{"formula": "Er2O2S (erbium oxysulphide)", "sg": "P-3m1, trigonal", "xc": "HSE06", "remark": "4f levels left out", "computed band gap [eV]": 4.15}
{"formula": "KBeAlAs2", "sg": "I-4m2", "xc": "HSE06", "computed band gap [eV]": 1.86}
{"formula": "Al2SiS", "sg": "I-42d, tetragonal", "xc": "HSE06", "computed band gap [eV]": 1.75}
{"formula": "KAgTa2Si4O14", "sg": "Pc, monoclinic", "xc": "HSEsol", "computed band gap [eV]": 5.35}
{"formula": "Si11As7", "sg": "P2/m, monoclinic", "xc": "HSE06", "computed band gap [eV]": 1.48}
{"formula": "orthorhombic CaTiO3", "sg": "Pnma", "xc": "r2SCAN", "computed band gap [eV]": 2.83, "experiment": "band gap = 3.4 eV (single crystal)"}
{"formula": "CdGa2SiP4", "sg": "P-42m, tetragonal", "xc": "DD-r2SCANH with spin-orbit coupling", "computed band gap [eV]": 1.49}
{"formula": "GaSiAs", "sg": "P4_12_12, tetragonal", "xc": "r2SCANh", "computed band gap [eV]": 1.96}
{"formula": "CuGeSiP3", "sg": "Cm", "xc": "HSE06", "computed band gap [eV]": 0.38}
{"formula": "BaPb2Si3O9", "sg": "C2/c, monoclinic", "xc": "HSE06", "computed band gap [eV]": 5.05}
{"formula": "CuGe2P3", "sg": "Cc", "xc": "HSE06", "computed band gap [eV]": 0.66, "experiment": "CuGe2P3 (phase not stated): band gap = 0.9 eV (298 K)"}
{"formula": "Cs5Co9CuAs10", "sg": "P-1, triclinic", "xc": "r2SCAN", "computed band gap [eV]": 0.00}
{"formula": "(B2P3H12)(BF4)", "sg": "P1", "xc": "HSE06", "computed band gap [eV]": 7.24}
{"formula": "(PH4)Cl·3HF", "sg": "R3, rhombohedral", "xc": "HSE06", "computed band gap [eV]": 6.87}
{"formula": "ScRhGe", "sg": "Pnma", "xc": "HSE06", "computed band gap [eV]": 0.00}
{"formula": "Cs2CdSiSe4", "sg": "Pca21", "xc": "HSE06", "computed band gap [eV]": 2.91}
{"formula": "Zn3Be2S5", "sg": "C2, monoclinic", "xc": "HSE06", "computed band gap [eV]": 4.20}
{"formula": "Tl2Cu2SiTe4", "sg": "Ibam, orthorhombic", "xc": "r2SCAN+rVV10", "computed band gap [eV]": 0.00}
{"formula": "bixbyite diindium trioxide", "xc": "an optimally tuned hybrid with spin-orbit coupling", "computed band gap [eV]": 3.12, "experiment": "band gap = 2.7 eV (cubic bixbyite, single crystal, photoemission)"}
{"formula": "MAX-phase Ti2GaN", "xc": "r2SCAN", "computed band gap [eV]": 0.00}
{"formula": "NaTaMoO6", "sg": "P1, triclinic", "xc": "r2SCAN+U", "computed band gap [eV]": 2.20}
{"formula": "SmTaO4", "sg": "P2/c", "xc": "HSE06", "remark": "4f levels left out", "computed band gap [eV]": 5.62, "experiment": "SmTaO4 (monoclinic): optical gap = 3.68 eV (diffuse reflectance)"}
{"formula": "Rb3Li4Mg4H5F10", "sg": "Cmmm", "xc": "r2SCAN+rVV10", "computed band gap [eV]": 6.41}
{"formula": "Pd2Bi", "sg": "P63/mmc", "xc": "r2SCAN+rVV10", "computed band gap [eV]": 0.00, "experiment": "band gap = 0 eV (B8_1, a metal, no gap)"}